Formula	Symmetry	System	Method	Remark	Average volume per atom [Å^3/atom]	lab value
Ta8Al2SiGe	P422	-	r2SCAN-L	-	16.7	-
cubic MgAuAl	F-43m	-	PBEsol	-	19.6	-
orthorhombic In2AlAs3	Cmc2_1	-	r2SCAN	-	26.4	-
monoclinic MoAs2	C2/m	(001)-plane biaxial strain: -0.8%	PBEsol	-	16.4	unstrained MoAs2 (C2): volume 16.77 Å³/atom (diffraction)
Hf2TaNbSiGe	C2/c	-	PET-OMat-S (machine-learned potential)	-	18.2	-
rhombohedral Pb2Ge2STe3	R3m	-	SevenNet-0 (machine-learned potential)	-	30.0	-
tetragonal TaRh2Zn	I4/mmm	-	WC	-	14.4	-
cubic CoCu7	Fm-3m	-	TM	not the ground state	11.3	-